Simulation summary

According to revTPSS, Na6O2BrCl in Fm-3m has a computed widest gap near the Fermi level of 2.259 eV and a computed gap between filled and empty levels of 2.259 eV.
At the DFT-PBEsol level, Sc4AlN5 in C2/m (remark: without LO-TO splitting) shows a highest zone-center phonon of 652 cm-1.
According to DFT-r2SCAN, a neutral oxygen interstitial (O_{i}) in O3-sodium cobalt oxide in R-3m, No. 166 (28-atom simulation cell) has a computed widest gap near the Fermi level of 1.755 eV and a computed gap between filled and empty levels of 1.755 eV.
At the DFT-r2SCAN level, the (001) surface plane of barium cuprate in Cmcm, No. 63 (6.0 Å thick film) shows a work function of 2.97 eV.
Experimentally, BaSrTi2O6 (alloy, Pm-3m) has a band gap of 3.46 eV (film, optical absorption edge). According to HSEsol, BaSrTi2O6 in P4mm has a computed widest gap near the Fermi level of 3.262 eV and a computed gap between filled and empty levels of 3.262 eV.
According to HSE06@PBE, the (001) surface plane of sanmartinite (zinc tungstate) (10.0 Å thick film) has an electron affinity of 3.95 eV.
According to DFT-r2SCAN, the (010) surface plane of RuZrSi2 in Pmc21, No. 26 (7.1 Å thick film) has a work function of 2.93 eV.
At the WC level, the (100) surface plane of Ta3Ga2 in P4/mbm, No. 127 (13.7 Å thick film) shows a computed band gap of 0.00 eV.
According to HSE06@PBE, NaLiNb2O6 in R3 has a computed band gap of 5.07 eV.
At the DFT-PBEsol level, the (11-20) surface of GeSi2 in P3m1 (5.9 Å film, hydrogen-capped) (remark: doubtful: it includes the strain energy of another functional's geometry) shows a surface energy relative to the bulk and H2 molecules of 0.132 J/m².
According to DFT-r2SCAN, the (10-11) surface plane of Zn2CaSb2 in P-3m1, No. 164 (3.5 Å thick film) has an electron affinity of 3.45 eV.
At the r2SCAN+rVV10 level, substitutional tin on the molybdenum site (Sn_{Mo}) in ordered W0.5Mo0.5N in P63/mmc, No. 194 (12.5% Sn substitution) shows a density of states within about 0.4 eV of the Fermi level of 0.393 states/eV per atom.
At the PBE+D4 level, Al4BAs5 in Imm2, No. 44 shows an electron effective mass of 0.32 m_e.
At the PBE+D3(BJ) level, the (11-20) surface plane of ordered Cd0.25Zn0.75S in P3m1, No. 156 (3.9 Å thick film) (remark: doubtful: it includes the strain energy of another functional's geometry) shows a surface energy of 0.59 J/m2.
At the DFT (LDA) level, the (11-20) surface plane of CaSr2F6 in P-3m1, No. 164 (7.9 Å thick film) shows a mean distance to the nearest neighbour of 2.318 Å, a distance between the film's outermost nuclei of 6.011 Å and a shortest distance between two atoms of 2.213 Å.
According to DFT-PBEsol, the (110) surface plane of cesium fluorosilicate in Fm-3m, No. 225 (6.3 Å thick film) has an electron affinity of 1.22 eV.
Experimentally, ZnS (P63mc) has a band gap of 3.85 eV (4H). According to DFT-PBE, 4H-zinc sulphide has a computed smallest direct gap of 2.586 eV.
According to DFT-PBE, a neutral bromine-on-iodine antisite (Br_{I}) in a sheet of ordered YCI0.5Br0.5 (24-atom simulation cell) (remark: doubtful) has a work function of 4.54 eV.
According to optB88-vdW, NiCoSi4 in P4/mmm, No. 123 (biaxially strained by -1% in the (001) plane) has a density of states within about 0.4 eV of the Fermi level of 0.183 states/eV per atom.
At the DFT-PBE level, Zr substituting for Er in ErYFe4 in F-43m (1 in 4) shows a density of states within about 0.4 eV of the Fermi level of 1.429 states/eV per atom, a spin polarisation near the Fermi level of -43.62 %, a net spin moment of the cell of 33.69 μB and a largest spin moment on one atom of 2.446 μB.
At the SevenNet-0 (machine-learned potential) level, ordered Zr0.5Hf0.5Ge0.5Si0.5O4 in Pmmm, No. 47 shows a shear modulus (Hill average) of 95.89 GPa, a Young's modulus (Hill average) of 250.3 GPa, a highest zone-centre vibration of the computed cell of 888.0 cm⁻¹, a Poisson's ratio (Hill average) of 0.305, a longitudinal speed of sound in a polycrystal of 7.422 km/s and a transverse speed of sound in a polycrystal of 3.931 km/s.
At the HSE06@PBE level, a sheet of SbPO4 in P21/m (2 layers) shows an ionization potential of 7.28 eV.
At the PBE+D3 level, a neutral nitrogen-site vacancy (V_{N}) in AlBNP in P3m1, No. 156 (-1% biaxial strain in the (0001) plane of the ordered structure, 36-atom supercell) (remark: doubtful: the moment doesn't fit the electron count, so bands are partly filled on this k-mesh) shows a net spin moment of the cell of 0.517 μB and a largest spin moment on one atom of 0.169 μB.
Experimentally, Hg2P3Cl (C2/c) has a = 7.834, b = 8.844 Å (crystal structure refinement, on the paper's own axes). According to DFT-PBEsol, Hg2P3Cl in C2/c has a lattice constant a of 7.844 Å, a lattice constant b of 8.807 Å, a lattice constant c of 7.584 Å, a density of 6.790 g/cm³, a mean distance to the nearest neighbour of 2.412 Å and a β of the conventional cell of 98.59 °.